DFT results

formula & space group & system & method & volume [A^3/atom] & experiment \\
\hline
PdCo2 & C2/c & - & EAM (force field) & 12.6 & - \\
AlB7P8 & Pmm2 & - & PBE+D3(BJ) & 16.0 & - \\
ZnMgCd$_2$Te$_4$ & Aem2, no. 39 & - & PET-OMat-S (machine-learned potential) & 34.1 & - \\
Bi$_7$As$_3$ & Cm, no. 8 & -2% (010) biaxial strain & DFT-PBE & 31.7 & - \\
MoW$_5$TiTa & R3m, no. 160 & - & DFT-PBEsol & 15.8 & - \\
Ga$_2$Ag$_2$SSe$_3$ & P3m1, no. 156 & - & PBE+D3(BJ) & 23.6 & - \\
LiVOS & P3m1 & - & DFT-PBEsol & 11.0 & - \\
Zn$_5$MgO$_6$ & Cm, no. 8 & -0.75% (001) biaxial strain & rigid-ion Morse (force field) & 11.6 & - \\
Hf$_2$CN & Pmmm, no. 47 & - & SevenNet-l3i5 (machine-learned potential) & 12.1 & - \\
NbLuP$_2$I$_2$ & Pm, no. 6 & +4.5% (100) biaxial strain & PBE+D3(BJ) & 28.2 & - \\
Pt$_2$VS$_6$ & C2/m, no. 12 & - & DFT (LDA) & 16.7 & - \\
cubic perovskite HfSrO$_3$ & - & - & DFT (LDA) & 13.3 & - \\
cinnabar (HgS) & - & -3% (0001) biaxial strain & DFT (LDA) & 21.1 & unstrained HgS (P3221): volume = 23.55 Å³/atom (diffraction) \\
In2AsSb & P-4m2 & - & DFT (LDA) & 30.5 & - \\
Ba2SrTi3O9 & P3m1 & - & MACE-MPA-0+D3(BJ) (machine-learned potential) & 12.7 & - \\
SiSn & Pm$\bar{3}$m, no. 221 & under 2 GPa pressure & DFT-PBEsol & 19.9 & - \\